Ca3Au6Zn5 (Pmmn) by r2SCAN meta-GGA -> volume 19.3 Å^3/atom
monoclinic Rh₂KRb₃O₆ (C2/m, no. 12) by r2SCAN meta-GGA -> number of electrons in occupied 4p states per Rb atom 6.0, centroid of the occupied Rb 4p PDOS (E_VBM = 0) -10.96 eV, number of electrons in occupied 3p states per K atom 5.9, centroid of the occupied K 3p PDOS (E_VBM = 0) -13.10 eV, number of electrons in occupied 4d states per Rh atom 7.0, centroid of the occupied Rh 4d PDOS (E_VBM = 0) -3.93 eV
tetragonal Pt₄CaGe₂ (P4₂/mnm, no. 136) by r2SCAN meta-GGA -> mean Ca Bader volume 13.0 Å3, mean Pt Bader volume 20.0 Å3, mean Ge Bader volume 14.0 Å3
rhombohedral IrTi₂N (R3̄m, no. 166) by r2SCAN meta-GGA -> unscreened plasma energy of the conduction electrons 5.30 eV, lowest principal unscreened plasma frequency 3.15 eV, lowest plasmon energy ħω_pl 11.96 eV, −ε1/ε2 at 633 nm 0.16, opaque-surface solar absorptance α_sol 38 %, luminous transmittance of a 10 nm thick film 20 %
monoclinic FeMg₃Ca₃NaSi₈O₂₄ (P2, no. 3) by r²SCAN+U -> volume 10.9 Å^3/atom
monoclinic MnSO₄·H₂O (C2/c, no. 15) by r²SCAN+U -> conduction-band effective mass at 14° from [101̄] 0.51 m_0, conduction-band effective mass at 7° from [101] 0.53 m_0, electron effective mass along [010] 0.54 m_0
cubic MoWV₂ (F4̄3m, no. 216) by r2SCAN meta-GGA -> number of electrons in occupied 3d states per V atom 3.9, occupied V 3d band center relative to the Fermi level -1.41 eV, number of electrons in occupied 5d states per W atom 5.0, occupied W 5d band center relative to the Fermi level -2.35 eV, number of electrons in occupied 4d states per Mo atom 5.4, occupied Mo 4d band center relative to the Fermi level -2.42 eV
tetragonal CuCaF₄ (I4₁/a, no. 88) by HSE06 hybrid DFT -> calculated VBM–CBM gap 5.29 eV
Sr4IrPd (C2/c) by r2SCAN meta-GGA -> DOS at the Fermi level (SOC included) 0.50 per eV per atom
BiPaS4 (C2/m) by r²SCAN+rVV10 -> number of electrons in occupied 6s states per Bi atom 2.0, centroid of the occupied Bi 6s PDOS (E_VBM = 0) -9.45 eV, number of electrons in occupied 6p states per Bi atom 2.1, number of electrons in occupied 6d states per Pa atom 2.7, number of electrons in occupied 5f states per Pa atom 1.7, centroid of the occupied Pa 5f PDOS (E_VBM = 0) -1.21 eV
rhombohedral HgGe₂S₂ (R3̄m, no. 166) by r²SCAN+rVV10 -> principal EFG component Vzz at the Ge site -6.58 ×10²¹ V/m², ηQ(Ge) 0.00, magnitude of CQ(Ge) 31.2 MHz, highest-frequency Ge NQR line 5.20 MHz, principal EFG component Vzz at the S site -4.96 ×10²¹ V/m², ηQ(S) 0.00
monoclinic Zn₃TeO₆ (C2/c, no. 15) by r2SCAN meta-GGA -> number of electrons in occupied 3d states per Zn atom 9.9, centroid of the occupied Zn 3d PDOS (E_VBM = 0) -4.29 eV, number of electrons in occupied 5s states per Te atom 0.7, centroid of the occupied Te 5s PDOS (E_VBM = 0) -9.93 eV, number of electrons in occupied 5p states per Te atom 1.2, centroid of the occupied Te 5p PDOS (E_VBM = 0) -5.71 eV
tetragonal GaScAg₂S₄ (I4̄, no. 82) by r2SCAN meta-GGA -> volume 22.9 Å^3/atom
monoclinic In₅Cu₂La₄ (P2/m, no. 10) by r2SCAN meta-GGA -> product of resistivity and electron mean free path along the least favourable axis 31.1 ×10⁻¹⁶ Ω m²
rhombohedral AlScMgO₄ (R3m, no. 160) by r²SCAN shifted to the HSE06 gap -> refractive index in the long-wavelength limit 1.80, high-frequency dielectric constant 3.25, optical constant n at 589 nm 1.83, birefringence in the long-wavelength limit 0.070, Δn at 589 nm 0.074, constringence 46 [lab value: AlScMgO4 (YbFe2O4 type, R-3m): refractive index 1.7726 (single crystal, at 589 nm, along c, variable angle spectroscopic ellipsometry)]
trigonal Mn₂TeSe₃ (P3̄m1, no. 164) by r²SCAN+rVV10 -> density of states at the Fermi level 0.35 per eV per atom